| formula | symmetry | case | theory | remark | calculated band gap [eV] | experiment |
|---|---|---|---|---|---|---|
| Cd$_2$ZnSSe$_2$ | #44 | - | PBEsol | - | 0.71 | - |
| MoRu$_2$Zn | #225 | pressurized to 10 GPa | HSE06 | - | 0.00 | - |
| Ru$_3$Zn | #187 | - | HSE12 | - | 0.00 | - |
| WMo2STe5 | Cm | - | optB86b-vdW | - | 0.76 | - |
| NbW$_2$Mo | #225 | - | HSE12s+SOC | - | 0.00 | - |
| LaSbO4 | C2/c | on the lattice of LaBiO4 | HSE06 | - | 3.80 | - |
| Sc$_2$HfTaO | #123 | - | r²SCAN | - | 0.00 | - |
| KNaS2O5 | P21/m | - | HISS | - | 5.54 | - |
| ScAu4In | Cmmm | - | HSE06 | - | 0.00 | - |
| GeTiO$_4$ | #9 | under biaxial strain of -1% in the (100) plane | HSE12 | - | 6.87 | - |
| Lu$_3$Pd$_6$AgAu$_2$ | #12 | - | HSE06 | - | 0.00 | - |
| Pb$_4$SSe$_2$Te | #160 | pressurized to 6 GPa | PBEsol | doubtful: the gap is so narrow that the bands may be crossed or inverted | 0.02 | - |
| Mg$_2$PbO$_4$ | #227 | - | PBEsol | - | 0.62 | - |
| PbAg$_2$SiSTe$_3$ | #8 | - | r2SCANh+SOC | - | 1.14 | - |
| SrCuPtSn$_2$ | #119 | lattice parameters set to SrCuPtGe$_2$ values | PBEsol | - | 0.00 | - |
| greenockite (CdS) | - | pressurized to 6 GPa | DD-r2SCANH | - | 2.79 | CdS (wurtzite, P63mc) at ambient pressure: band gap 2.5 eV |
| Ga$_4$TeSe$_2$S | #8 | - | DD-PBE0 | - | 1.62 | - |
| Ba$_3$Sr$_3$P$_3$ICl$_2$ | #8 | -3.6% biaxial strain in (001), no Poisson relaxation | PBEsol | - | 0.97 | - |
| BeCd$_3$TeS$_3$ | #160 | - | GW (G₀W₀@r2SCAN) | - | 2.26 | - |
| RuZn6 | Fm-3m | - | HSE06 | - | 0.00 | - |
| ZnTe | #156 | - | HSE06 | - | 2.37 | ZnTe (F-43m): band gap 2.39 eV (2 K) |
| NiIn$_2$SnBi | #156 | - | LDA (VWN) | - | 0.00 | - |
| Ba$_2$CoAuN | #123 | - | HSE06 | - | 0.00 | - |
| L12 ZrPt$_3$ | - | - | HSE06 | - | 0.00 | - |